PBE0@PBE gives Si2CGe (space group I-42d) ((100) in-plane biaxial strain of -1.5%) (remark: doubtful: the step to a band edge, which was taken from another method's bands, may not hold here) a calculated band gap Eg of 1.52 eV.

DFT (PBE) gives a 2D sheet of Ga2SeS (remark: doubtful) an ionization potential of 6.13 eV.

EAM (force field) predicts that Zr6Co7Al16 (space group Fm-3m) (+1% uniaxial strain along [001]) has an average volume per atom of 16.3 Å^3/atom.

PBE+D3(BJ) predicts that BiNbCl8 (space group C2/m) (using the BiNbBr8 cell parameters) has an average nearest-neighbour interatomic distance of 2.436 Å and an average distance from the Cl site to its first coordination shell of 2.574 Å.

r2SCAN meta-GGA gives ScYN2 (space group P4/mmm) (remark: doubtful; without LO-TO splitting) an ω_max(Γ) of 541 1/cm.

r2SCAN+D3(BJ) predicts that W2S3Se (space group Imm2) has a density of 8.066 g/cm3, an average nearest-neighbour interatomic distance of 2.425 Å, a length of lattice vector a of 3.201 Å, a lattice parameter b of 25.21 Å, a c-axis length of 5.540 Å and an average of the 6 shortest interatomic distances from the W site of 2.437 Å.

EAM (force field) predicts that CuCoNi2 (space group R-3m) has a second-order elastic constant C44 of 64.12 GPa, a Poisson's ratio from the Hill-averaged bulk and shear moduli of 0.299, a polycrystalline P-wave velocity of 5.402 km s⁻¹, a shear sound speed (polycrystalline) of 2.892 km s⁻¹ and a ΘD (elastic) of 430.1 K.

DFT (PBE) predicts that MnFeB8 (space group P2/m) (applied [100]–[010] shear of +0.75%) (remark: doubtful) has a D(E) averaged from about 0.2 eV below to about 0.2 eV above EF of 0.190 states/eV per atom and a spin polarization near EF of -12.31 %.

SevenNet-l3i5 (machine-learned potential) predicts that Hf2TiC3 (space group P-3m1) has a second-order elastic constant C44 of 188.5 GPa.

DFT-LDA gives a 2D sheet of GaSe (both in-plane lattice constants changed by +1%) an ionization potential of 5.99 eV.

SevenNet-l3i5 (machine-learned potential) gives ScYO3 (space group P3m1) (remark: without LO-TO splitting) an ω_max(Γ) of 541 1/cm.

DFT (PBE) gives HgMg2STe2 (space group P3m1) a bulk modulus B of 38 GPa.

PET-OMat-S (machine-learned potential) predicts that ZrHf3Si4 (space group Pmm2) (remark: without LO-TO splitting) has an ω_max(Γ) of 346 1/cm.

In the lab, unstrained BaTiO3 (R3m) shows a volume of 12.84 Å³/atom (diffraction). rigid-ion Morse (force field) gives BaTiO3 (space group C222_1) ((001) in-plane biaxial strain of +2.4%) (remark: doubtful) an average volume per atom of 13.8 Å^3/atom.

r2SCAN meta-GGA predicts that Mo2NbCN2 (space group P3m1) (remark: doubtful: it includes the strain energy of another functional's geometry) has an E_f of -0.63 eV/atom.

Experiment gives S (Fddd) a volume of 25.76 Å³/atom (298 K, diffraction). DFT (PBE) gives S (space group Pm-3m) an average volume per atom of 17.4 Å^3/atom.

rSCAN gives FeCoPt2 (space group Cmmm) (remark: doubtful: it includes the strain energy of another functional's geometry) an E_f of -0.26 eV/atom.

DFT (PBE) predicts that zinc-blende SnGe has an average volume per atom of 30.0 Å^3/atom.

MS2 predicts that ScPb2NbO6 (space group Amm2) ((001) in-plane biaxial strain of -0.5%) has an average volume per atom of 13.8 Å^3/atom.

PW91 predicts that Ge5Si9 (space group Cm) has a directional harmonic mean hole mass ⟨1/mh*⟩⁻¹ of 0.162 m0.

DFT (PBEsol) gives Ti2Si3C5 (space group R3m) ((0001)-plane biaxial strain: +2.4%, cell clamped out of plane) an E_strained − E_unstrained of 18.50 meV per atom and a mean in-plane normal stress in the tension-positive convention of 10.46 GPa.

r2SCAN+rVV10 gives NbSe2 (space group P6_3/mmc) (1 GPa) a D(E) averaged from about 0.2 eV below to about 0.2 eV above EF of 0.874 states/eV per atom.

MACE-MPA-0 (machine-learned potential) gives Ge3Si3N8 (space group R3) (uniaxial strain ε = +0.75% along [0001]) an E_strained − E_unstrained of 0.714 meV per atom and a σ (uniaxial, tension positive) of 2.821 GPa.

PBE+U predicts that K3PtFeO4 (space group Cmcm) has an average volume per atom of 18.6 Å^3/atom.

MACE-MPA-0 (machine-learned potential) predicts that B3AlN2As2 (space group P3m1) has an average volume per atom of 11.4 Å^3/atom.

DFT (PBEsol) gives Ti2SnSiO8 (space group Pmmm) (at 8 GPa) a directional harmonic mean hole mass ⟨1/mh*⟩⁻¹ of 1.777 m0.

When KHgCl3 (phase not stated) is measured, the formation enthalpy is -671.1 kJ/mol, or -1.391 eV/atom. DFT (PBE) gives KHgCl3 (space group Pm-3m) an E_f of -1.11 eV/atom.

DFT (PBEsol) gives Mo3Cr3Pb2 (space group R32) a spin polarization near EF of 22.93 %.

Experimentally, CoPt (CuAuI type, P4/mmm) at ambient pressure has an ordered moment of 1.6 μB (for Co, ordered). vdW-DF-C09 predicts that Bh CoPt (space group P-6m2) (6 GPa) has a D(E) averaged from about 0.2 eV below to about 0.2 eV above EF of 0.973 states/eV per atom, a mean carrier speed at the Fermi energy of 3.693 10⁵ m/s, a spin polarization near EF of -63.72 % and a largest local magnetic moment (spin contribution) of 1.828 μB.

DFT (PBE) predicts that MgSnSiO5 (space group Amm2) (+1.6% uniaxial strain along [001]) has a calculated smallest valence-to-conduction band gap at the same k-point of 2.409 eV.

DFT (PBEsol) gives Co2AgCu2 (space group C2/m) (-1% uniaxial strain along [001]) a length of lattice vector a of 7.973 Å, a lattice parameter b of 3.554 Å, a c-axis length of 5.785 Å, a density of 9.684 g/cm3, an average nearest-neighbour interatomic distance of 2.503 Å and a minimum first-shell distance around Co of 2.473 Å.

DFT (PBEsol) gives TaNbMn2Ru4 (space group R-3m) (remark: doubtful: it includes the strain energy of another functional's geometry) an E_f of -0.16 eV/atom.